## cubic Li4HF3 (Pm-3m, No. 221), neutral vacant F site (VF), 32 atoms/cell
evGW0@r2SCAN results
remark: doubtful
calculated maximum gap around the Fermi energy: 4.169 eV

## orthorhombic MgY2S4 (Cmc2_1, No. 36), neutral S self-interstitial (S_i), 42 atoms/cell
PBEsol results
calculated maximum gap around the Fermi energy: 1.275 eV
calculated E_gap (HOMO-LUMO): 1.275 eV
observed: undoped MgY2S4 (phase not stated): band gap = 2.38 eV (monoclinic)

## orthorhombic zinc metasilicate (Pnma, No. 62), In-for-Si substitution (InSi), 12.5% In-doped
MVS results
calculated maximum gap around the Fermi energy: 4.489 eV
calculated E_gap (HOMO-LUMO): 0.000 eV

## tetragonal zinc gallium selenide (P-42m, No. 111)
DD-RSH-CAM results
calculated maximum gap around the Fermi energy: 2.494 eV
calculated E_gap (HOMO-LUMO): 2.494 eV
observed: ZnGa2Se4 (defective stannite, I-42m): band gap = 2.44 eV (single crystal, 0 K, temperature-dependent optical absorption)

## PtSSe, Te-for-Se substitution (TeSe) (site 3 of 4) in a sheet, on 1 of 12 sublattice sites
HSE06 results
calculated maximum gap around the Fermi energy: 2.036 eV
calculated E_gap (HOMO-LUMO): 2.036 eV

## rhombohedral CaMnF6 (R-3, No. 148)
DSH results
calculated maximum gap around the Fermi energy: 9.170 eV
calculated E_gap (HOMO-LUMO): 9.170 eV
maximum spin magnetic moment on a single atom: 2.823 Bohr magnetons

## monoclinic LaCO (C2/m, No. 12), Ti-for-La substitution (TiLa), on 1 of 8 sublattice sites
HSE06 results
calculated maximum gap around the Fermi energy: 3.110 eV
calculated E_gap (HOMO-LUMO): 0.613 eV
net spin magnetic moment per cell: 1 Bohr magnetons
maximum spin magnetic moment on a single atom: 0.052 Bohr magnetons

## monoclinic ordered Cd0.25Zn0.75S (Cm, No. 8), neutral vacant S site (VS) (site 1 of 4), 32 atoms/cell
DD-PBE0 results
calculated maximum gap around the Fermi energy: 2.396 eV
calculated E_gap (HOMO-LUMO): 2.396 eV
observed: Cd0.25Zn0.75S (alloy, P63mc): band gap = 3.2 eV (film, optical absorption)